Simulation summary

Task: estimate the HSE03 result for orthorhombic Ge2N2O [Cmc21] (biaxially strained by +3% in the (001) plane, cell otherwise fixed).
Answer: computed electronic band gap 3.2 eV

Q: What does rev-vdW-DF2 give for tetragonal cadmium [I4/mmm]?
A: The computed electronic band gap is 0.0 eV.
Experiment gives Cd (phase not stated) a band gap of 0 eV (metallic, no gap).

Task: estimate the HSE result for rhombohedral GaScO3 [R-3] (same cell size and shape as InGaO3).
Answer: computed electronic band gap 5.5 eV

Q: What does HSE06@PBE give for a two-dimensional structure of lead fluoride?
A: The computed electronic band gap is 4.8 eV.

Task: estimate the revPBE result for tetragonal NbRuSr2O6 [I4/m] (+1.6% equibiaxial strain in (001)).
Answer: computed electronic band gap 0.0 eV

Task: estimate the HSE06@PBE result for rhombohedral ordered Ge1.5Si1.5N4 [R-3m].
Answer: computed electronic band gap 3.8 eV

Q: What does GGA-PBEsol give for tetragonal Sn2NiAuAg4 [P-4m2] (same cell size and shape as Ag4CuNiSn2)?
A: The computed electronic band gap is 0.0 eV.

Task: estimate the HSE06@PBE result for orthorhombic ordered Hf0.5Zr0.5O2 [Cmmm] (ε = +3% along [001], all other strain components zero).
Answer: computed electronic band gap 5.5 eV

Task: estimate the DFT-LDA result for monoclinic ordered Mg0.25Zn0.75S0.25Se0.75 [Pm] (-1% equibiaxial strain in (001)).
Answer: computed electronic band gap 1.5 eV

Task: estimate the revTPSS result for tetragonal Pb8LaCa3 [P-4m2].
Answer: computed electronic band gap 0.0 eV

Task: estimate the WC result for tetragonal ZrNbO4 [P4/nbm].
Answer: computed electronic band gap 0.0 eV

Q: What does HSE06@PBE give for Ga2AlP3 [I-4m2] (+1.5% biaxial strain in the (001) plane)?
A: The computed electronic band gap is 2.1 eV.

Q: What does r2SCAN0 give for orthorhombic ordered CuTa0.5Nb0.5S3 [Pmc21]?
A: The computed electronic band gap is 2.0 eV.

Task: estimate the HSE result for orthorhombic ordered Al0.75In0.25Sb0.5As0.5 [Pmm2].
Answer: computed electronic band gap 1.2 eV

Q: What does SCAN give for trigonal ScGe2SbS5 [P3m1]?
A: The computed electronic band gap is 0.9 eV.

Q: What does GGA-PBE give for zinc-blende CdTe [F-43m] (-1% uniaxial strain along [001])?
A: The computed electronic band gap is 0.6 eV.
Experiment gives unstrained CdTe (zinc blende, F-43m) a band gap of 1.5 eV.

Task: estimate the HSE result for cubic NiHfSi [F-43m] (biaxially strained by -2.25% in the (001) plane, cell otherwise fixed).
Answer: computed electronic band gap 0.9 eV

Q: What does GLLB-SC give for cubic cesium lead bromide [Pm-3m] (+1.6% uniaxial strain parallel to [111])?
A: The computed electronic band gap is 3.0 eV.

Task: estimate the r2SCAN+D3(BJ)-ATM result for InGa2P3 [P63mc].
Answer: computed electronic band gap 1.3 eV

Q: What does HSE give for monoclinic HfSi5N8 [Pm] (same cell size and shape as GeSi5N8)?
A: The computed electronic band gap is 4.5 eV.

Task: estimate the rev-vdW-DF2 result for Cu2PI [P-6m2] (at 3 GPa).
Answer: computed electronic band gap 0.0 eV

Task: estimate the GW (G0W0 from PBE) result for orthorhombic ordered Hf0.25Ti0.75O2 [Cmmm].
Answer: computed electronic band gap 3.4 eV

Task: estimate the GGA-PBE result for monoclinic ordered Ga0.25Al0.75As [Pm].
Answer: computed electronic band gap 1.1 eV
Measurements on Ga0.25Al0.75As (alloy, F-43m) find a band gap of 2.0 eV (300 K, indirect, Schottky barrier photoresponse).

Q: What does PBE+D3(BJ) give for orthorhombic ordered W0.75Mo0.25S2 [Imm2] ([001]–[010] shear strain: +3%) (remark: doubtful: the k-points may have missed a band edge, or a crossing of bands)?
A: The computed electronic band gap is 0.8 eV.
Experimentally, W0.75Mo0.25S2 (alloy, P63/mmc) has an optical gap of 1.9 eV (1 layer, reflectance contrast at room temperature).

Task: estimate the GGA-PBEsol result for hexagonal TiPt6Si2 [P-6] (biaxially strained by -3% in the (0001) plane, cell otherwise fixed).
Answer: computed electronic band gap 0.0 eV

Q: What does HSE06@PBE give for orthorhombic LiC [Immm] (+2% equibiaxial strain in (010))?
A: The computed electronic band gap is 4.7 eV.

Q: What does HSE give for trigonal ScYN2 [P-3m1] (remark: doubtful: the step to a band edge, which was taken from another method's bands, may not hold here)?
A: The computed electronic band gap is 0.8 eV.

Task: estimate the PBE0@PBE result for ZrSi3O8 [P-4m2] (at 12 GPa).
Answer: computed electronic band gap 6.3 eV

Task: estimate the HSE06@PBE result for rhombohedral ordered LiTa0.5Nb0.5O3 [R-3].
Answer: computed electronic band gap 4.7 eV

Q: What does GGA-PBEsol give for orthorhombic CoMnLu [Imma] (remark: not the ground state)?
A: The computed electronic band gap is 0.0 eV.

Q: What does GGA-PBEsol give for cubic RhMn3N [Pm-3m] (biaxially strained by +3.6% in the (001) plane, cell otherwise fixed) (remark: doubtful)?
A: The computed electronic band gap is 0.0 eV.

Task: estimate the PBE+D2 result for orthorhombic ordered AlP0.75As0.25 [Amm2].
Answer: computed electronic band gap 1.4 eV